First-principles data

| Crystal | Symmetry | Functional | Remark | Result | expt. |
|---|---|---|---|---|---|
| cubic RbBH4 | F-43m, cubic | HSE06+D3 | - | lattice constant a 6.810 Å | - |
| L12 FePd3 | - | GGA-PBE | - | lattice constant a 3.890 Å | a = 3.851 Å (cP4, L1_2 type) |
| rock-salt EuO | - | GGA-PBE | - | lattice constant a 5.062 Å | a = 5.144 Å (298.15 K) |
| RbBiGeS4 | P21/c | rVV10 | - | lattice constant a 6.683 Å; lattice constant b 6.847 Å; lattice constant c 17.817 Å; cell angle β 108.30 degrees | - |
| wurtzite ZnO | - | rev-vdW-DF2 | - | lattice constant a 3.255 Å; lattice constant c 5.263 Å | a = 3.249 Å |
| YAuGe | P63mc | revTPSS | - | lattice constant a 4.424 Å; lattice constant c 7.231 Å | a = 4.406, c = 7.301 Å (single crystal, 295 K, single-crystal X-ray diffraction) |
| K2Sn2S5 | C2/c | MS2 | - | lattice constant a 11.172 Å; lattice constant b 7.843 Å; lattice constant c 11.720 Å; cell angle β 108.29 degrees | - |
| Cs2AgBiCl6 double perovskite | Fm-3m, cubic | HSE | - | lattice constant a 10.925 Å | a = 10.777 Å (double perovskite) |
| C15 LaRu2 | Fd-3m | LAK | - | lattice constant a 7.907 Å | a = 7.702 Å (experimental value quoted from Compton and Matthias) |
| monoclinic NaNiO2 | - | MS2 | - | lattice constant a 5.329 Å; lattice constant b 2.816 Å; lattice constant c 5.560 Å; cell angle β 110.86 degrees | a = 5.319, b = 2.845, c = 5.583 Å (Rietveld refinement of powder X-ray and neutron diffraction, on the paper's own axes) |
| orthorhombic CsPbBr3 | - | B3LYP | - | lattice constant a 8.621 Å; lattice constant b 11.997 Å; lattice constant c 8.382 Å | a = 5.874 Å (perovskite, on the paper's own axes) |
| TlBiTe2 | R-3m, rhombohedral | r2SCAN-L | - | lattice constant a 4.556 Å; lattice constant c 24.050 Å | a = 4.509, c = 23.13 Å (F5_1) |
| 1T-TiSe2 | P-3m1 | MS2 | - | lattice constant a 3.539 Å; lattice constant c 6.376 Å | a = 3.53 Å (hexagonal) |
| rhombohedral BiI3 | - | LAK | - | lattice constant a 7.798 Å; lattice constant c 21.273 Å | a = 7.5 Å |
| CsInCl3 | I4/m | GGA-PBE | - | lattice constant a 17.400 Å; lattice constant c 11.234 Å | - |
| beta-Na2S2 | - | HSE | - | lattice constant a 4.479 Å; lattice constant c 10.276 Å | a = 4.494, c = 10.228 Å (X-ray rotation and powder photographs) |
| Gd2O3 | Ia-3, cubic | r²SCAN | - | lattice constant a 10.801 Å | a = 10.812 Å (C-rare earth (bixbyite), not the stable form) |
| dimorphite (As4S3) | - | AM05 | it relaxed far from the starting structure | lattice constant a 9.991 Å; lattice constant b 12.570 Å; lattice constant c 14.498 Å | a = 11.21, b = 9.9, c = 6.58 Å (diffraction, on the paper's own axes) |
| LaFe4Sb12 | Im-3, cubic | PBE+D3 | - | lattice constant a 9.068 Å | a = 9.139 Å (filled skutterudite) |
| YSi2 | P6/mmm | HSEsol | - | lattice constant a 4.021 Å; lattice constant c 3.962 Å | a = 3.85, c = 4.14 Å (AlB2 type) |
| Ti2SnC MAX phase | - | optB88-vdW | - | lattice constant a 3.176 Å; lattice constant c 13.715 Å | a = 3.16, c = 13.68 Å |
| alpha-Zr | - | SCAN | - | lattice constant a 3.239 Å; lattice constant c 5.165 Å | a = 3.23, c = 5.15 Å (hcp, polycrystal, 97.6% purity, textured) |
| monoclinic K3YF6 | - | PBE+D3 | - | lattice constant a 6.330 Å; lattice constant b 6.590 Å; lattice constant c 10.940 Å; cell angle β 124.39 degrees | a = 6.338, b = 6.543 Å (single crystal, single-crystal X-ray diffraction, on the paper's own axes) |
| CoBr2 | P-3m1, trigonal | vdW-DF3-opt2 | - | lattice constant a 3.679 Å; lattice constant c 5.947 Å | a = 3.728 Å (CdI2 type) |